{"formula": "InAl3O6", "sg": "Pm, monoclinic", "xc": "HSE06@PBE", "computed lowest direct band-gap energy E_dir [eV]": 3.765}
{"formula": "HfW2TiSi4", "sg": "Pm, monoclinic", "xc": "PBEsol", "a [angstrom]": 4.869, "unit-cell edge length b [angstrom]": 4.014, "lattice parameter c [angstrom]": 6.087, "density [g/cm3]": 9.863, "average nearest-neighbor distance [angstrom]": 2.535, "β (conventional cell) [°]": 90.84}
{"formula": "Nb3Co3SnGeSi2", "sg": "Pm, monoclinic", "case": "+2% strain along the [100] axis, no transverse cell relaxation", "xc": "rev-vdW-DF2", "remark": "doubtful: the cells may differ in a second way, such as a distortion that only some of them made, so their differences needn't come from the stated change", "density of states within about 0.2 eV of the Fermi energy [states/eV per atom]": 0.905}
{"formula": "GeO2 (germanium oxide)", "sg": "I4_1/amd, tetragonal", "xc": "r2SCAN", "computed lowest direct band-gap energy E_dir [eV]": 3.550, "measured": "GeO2 (rutile, P42/mnm): band gap = 4.6 eV"}
{"formula": "Mn3SnN", "sg": "P-4m2, tetragonal", "xc": "optB88-vdW", "density of states within about 0.4 eV of the Fermi energy [states/eV per atom]": 0.908, "maximum site-projected spin moment [Bohr magnetons]": 2.431, "measured": "Mn3SnN (Pm-3m): ordered moment = 2.5 μB (powder, for Mn, 250 K, neutron diffraction)"}
{"formula": "In5PAs4", "sg": "I-4", "case": "+1% biaxial strain in the (001) plane", "xc": "r²SCAN+D3(BJ)-ATM", "V/N [Å³/atom]": 27.8}
{"formula": "ScAlO3 (scandium orthoaluminate)", "sg": "C2/m, monoclinic", "case": "uniaxially strained by -3% along [010]", "xc": "MACE-MPA-0 (machine-learned potential)", "V/N [Å³/atom]": 10.4, "measured": "unstrained ScAlO3 (Pnma): volume = 9.30 Å³/atom (diffraction)"}
{"formula": "Ti2NbAl5", "sg": "Pmm2", "xc": "PBEsol", "E_form [eV atom⁻¹]": -0.39}
{"formula": "LaCuS2", "sg": "P2_1/c, monoclinic", "case": "P = 8 GPa", "xc": "PBEsol", "computed lowest direct band-gap energy E_dir [eV]": 1.060}
{"formula": "Ca2CrO4", "sg": "I4/mmm", "case": "-1.5% biaxial strain in the (001) plane", "xc": "PBE", "magnetization M [μ_B/atom]": 0.27}
{"formula": "LiCuCl2", "sg": "P4/mmm", "xc": "SevenNet-l3i5 (machine-learned potential)", "V/N [Å³/atom]": 16.8}
{"formula": "Cs3Bi2", "sg": "C2/c", "case": "+1% uniaxial strain along [100]", "xc": "PW91", "computed band-gap energy [eV]": 0.00}
{"formula": "SnWSe4", "sg": "P2/m, monoclinic", "xc": "rev-vdW-DF2", "V/N [Å³/atom]": 24.0}
{"formula": "V2TaNbO8", "sg": "Immm, orthorhombic", "case": "non-spin-polarized", "xc": "PBE", "a [angstrom]": 5.882, "unit-cell edge length b [angstrom]": 6.668, "lattice parameter c [angstrom]": 6.745, "density [g/cm3]": 6.324, "average nearest-neighbor distance [angstrom]": 1.980}
{"formula": "ScMn5Sn2C2", "sg": "I4/mmm, tetragonal", "case": "-1.5% (110) biaxial strain", "xc": "MACE-MPA-0 (machine-learned potential)", "V/N [Å³/atom]": 13.0}
{"formula": "In3NPAs", "sg": "P3m1, trigonal", "xc": "LDA", "remark": "doubtful: it includes the strain energy of another functional's geometry", "E_form [eV atom⁻¹]": -0.01}
{"formula": "HfTi3O8", "sg": "Pm, monoclinic", "xc": "LAK", "remark": "doubtful: it includes the strain energy of another functional's geometry", "E_form [eV atom⁻¹]": -3.42}
{"formula": "Y4GaAlAs6", "sg": "P3m1, trigonal", "xc": "PBEsol", "density [g/cm3]": 4.260, "average nearest-neighbor distance [angstrom]": 2.625, "a [angstrom]": 4.314, "lattice parameter c [angstrom]": 21.81, "mean distance d_avg of the 4 nearest atoms from the Y site [angstrom]": 2.731}
{"formula": "BaTiO3 (barium titanium oxide)", "sg": "Pm, monoclinic", "xc": "GW (G0W0@PBE)", "computed band-gap energy [eV]": 3.31, "measured": "BaTiO3 (P4mm): band gap = 3.4 eV (bulk)"}
{"formula": "ScInN2", "sg": "P3m1", "case": "+2.4% biaxial strain in the (0001) plane", "xc": "HSE06", "computed lowest direct band-gap energy E_dir [eV]": 2.266}
{"formula": "Ge2TeSe", "case": "atomically thin sheet, uniaxial ε = +2% along the shortest lattice translation", "xc": "PBE", "reciprocal of the direction-averaged inverse hole effective mass [m₀]": 0.272, "strain energy [meV/atom]": 1.806, "uniaxial stress as force per unit width (positive for tension) [N/m]": 0.671}
{"formula": "Hf2Ge2PI", "sg": "P4mm", "case": "on the lattice of Hf2Si2PI", "xc": "PET-OMat-S (machine-learned potential)", "elastic stiffness constant C44 [GPa]": 54.62}
{"formula": "TaNbP2", "sg": "Cm, monoclinic", "xc": "PBE", "remark": "doubtful: it includes the strain energy of another functional's geometry", "E_form [eV atom⁻¹]": -1.00}
{"formula": "Hf2AuAl3", "sg": "R-3m, rhombohedral", "case": "+1.2% (11-20) biaxial strain", "xc": "vdW-DF-cx", "V/N [Å³/atom]": 17.6}